Computed values

Al₂Ga₂SeTe₅ (P1, No. 1)
functional: PBEsol
volume: 29.9 Å³/atom

InAl₂P₂Sb (I-4m2, No. 119), (100) facet, thickness t = 4.1 Å
functional: sX-LDA
remark: doubtful: it includes the strain energy of another functional's geometry
surface energy: 0.68 J/m2

Y₂Ti₂Ga₂B (C2/m, No. 12)
functional: MACE-MPA-0 (machine-learned potential)
elastic Debye temperature: 282.5 K

FrKCl₂ (R-3m, No. 166), (11-20) facet, thickness t = 7.0 Å
functional: r²SCAN+D3(BJ)
calculated band gap: 4.51 eV

Mn₂AlB₂ MAB phase
functional: PBEsol
lattice constant a: 2.878 Å
lattice constant b: 11.03 Å
lattice constant c: 2.807 Å
density: 5.911 g/cm³
mean distance to the nearest neighbour: 1.997 Å
mean distance from Mn to its 6 nearest neighbours: 2.134 Å
measured: a = 2.92, b = 11.08, c = 2.89 Å (diffraction, on the paper's own axes)

super-Cmcm InSb, hafnium atom occupying an indium lattice site (site 1 of 2), on 1 of 12 sublattice sites
functional: r2SCAN
substitution energy: 0.14 eV

Ti8C4NO3 (R-3m), Si substituting for C (site 1 of 2), 25% Si
functional: PBEsol+DMFT
largest lasting moment of a d shell in the paramagnet: 0.112 μB
largest instantaneous moment of a d shell: 1.529 μB

A15 Mo₃Sn
functional: AM05
density of states within about 0.4 eV of the Fermi level: 0.586 states/eV per atom

BaZn5 (Cmcm), Ga substituting for Zn (site 2 of 3), 1 in 20
functional: MS-PBEl
density of states within about 0.4 eV of the Fermi level: 0.346 states/eV per atom

TlIn3Ga4C6 (Pm)
functional: OFR2
density of states within about 0.4 eV of the Fermi level: 0.084 states/eV per atom

Au₃Ag₇Al (P3, No. 143), neutral missing gold atom, 33 atoms per supercell, pure elements as reference
functional: TM
remark: doubtful: it includes the strain energy of another functional's geometry
formation energy: 1.37 eV

La2Pd6Zn (P-3m1)
functional: rev-vdW-DF2
density of states within about 0.2 eV of the Fermi level: 0.259 states/eV per atom

MgZn₄Cd₃S₂Se₂Te₄ (P1, No. 1)
functional: MACE-MPA-0+D3(BJ) (machine-learned potential)
shear modulus (Hill average): 17.29 GPa
Young's modulus (Hill average): 46.64 GPa
highest zone-centre vibration of the computed cell: 329.2 cm⁻¹
energy of mixing from Zn2Cd2SSeTe2 and Mg2Zn2SSeTe2 in the P-4 structure: 2.000 meV/atom
Poisson's ratio (Hill average): 0.349
longitudinal speed of sound in a polycrystal: 3.792 km/s

Mg₄N₂HF (Imma, No. 74)
functional: HSE06
onset of strong absorption (10 per μm): 4.686 eV
reflectance at 589 nm: 11.05 %
refractive index at 589 nm: 1.996
extinction coefficient at 589 nm: 0.000
refractive index at 193 nm: 2.279
extinction coefficient at 193 nm: 1.005

Y₂Au₂In (P4/mbm, No. 127), neutral missing gold atom, 30 atoms per supercell, pure elements as reference
functional: PBEsol
formation energy: 1.79 eV

HfPd₉Bi₂ (P4/mmm, No. 123)
functional: optPBE-vdW
density of states within about 0.4 eV of the Fermi level: 0.481 states/eV per atom

VIn₂AlO₆ (R3, No. 146)
functional: HISS
calculated widest gap near the Fermi level: 3.794 eV
calculated gap between filled and empty levels: 3.794 eV
largest spin moment on one atom: 1.666 μB

HfNb₂VN₄ (P3m1, No. 156), neutral hafnium on the niobium site (site 1 of 2), 32 atoms per supercell, pure elements as reference
functional: TM
remark: doubtful: it includes the strain energy of another functional's geometry
formation energy: -0.98 eV

CdAs₂ (I4₁22, No. 98), zinc atom occupying a cadmium lattice site, on 1 of 8 sublattice sites
functional: HSE06
calculated widest gap near the Fermi level: 0.939 eV
calculated gap between filled and empty levels: 0.939 eV
measured: undoped CdAs2 (I4122): band gap = 1.0 eV (298 K)

TaW₂CrN₄ (P1, No. 1)
functional: PBEsol
density of states within about 0.4 eV of the Fermi level: 0.412 states/eV per atom
largest spin moment on one atom: 1.823 μB

RbUCuS3 (Cmcm), P substituting for S (5-fold site), 1 in 18
functional: BEEF-vdW
density of states within about 0.4 eV of the Fermi level: 0.601 states/eV per atom
spin polarisation near the Fermi level: 99.25 %
net spin moment of the cell: 11 μB
largest spin moment on one atom: 2.047 μB

MnCr₂O₈ (P-3, No. 147), two-dimensional structure, layer count 2
functional: mTASK
largest spin moment on one atom: 3.053 μB

D019 WIr₃, iron atom occupying an iridium lattice site, on 1 of 18 sublattice sites
functional: LDA
density of states within about 0.4 eV of the Fermi level: 0.586 states/eV per atom
net spin moment of the cell: 0.000 μB
largest spin moment on one atom: 0.000 μB

CoPdNi2 (P-6m2)
functional: EAM (force field)
lowest optical phonon at the zone centre (negative if imaginary): 69.10 cm⁻¹

Hf₂Si (I4/mcm, No. 140), ruthenium atom occupying a hafnium lattice site, on 1 of 16 sublattice sites
functional: MACE-MPA-0 (machine-learned potential)
substitution energy: 0.75 eV

Ca₂Ru₂O₇ (I4₁/amd, No. 141)
functional: r2SCAN
density of states within about 0.4 eV of the Fermi level: 0.645 states/eV per atom

Pb₂Sn₈Se₅Te₅ (P1, No. 1), arsenic atom occupying a tellurium lattice site (site 2 of 5), on 1 of 10 sublattice sites
functional: HSE06
calculated gap between filled and empty levels: 0.000 eV

Hf2Ti4In3 (C2/m), neutral Hf-on-Ti antisite (next to 1 Hf, 6 In and 5 Ti), 27-atom cell, from the pure elements
functional: r2SCAN
formation energy: -0.02 eV

In₃AlSb₃As (Pm, No. 6)
functional: LAK
calculated band gap: 0.17 eV

PtPdF₅ (C2/c, No. 15)
functional: PBEsol+DMFT
largest lasting moment of a d shell in the paramagnet: 1.655 μB
largest instantaneous moment of a d shell: 1.761 μB

Sr₂Rh₃Sn (R-3m, No. 166), sodium atom occupying a strontium lattice site, on 1 of 8 sublattice sites
functional: HSE06
density of states within about 0.4 eV of the Fermi level: 0.387 states/eV per atom

Zn3Al2O6 (R3m), neutral Zn vacancy (site 1 of 3), 44-atom cell
functional: r2SCAN
calculated widest gap near the Fermi level: 2.289 eV
calculated gap between filled and empty levels: 0.000 eV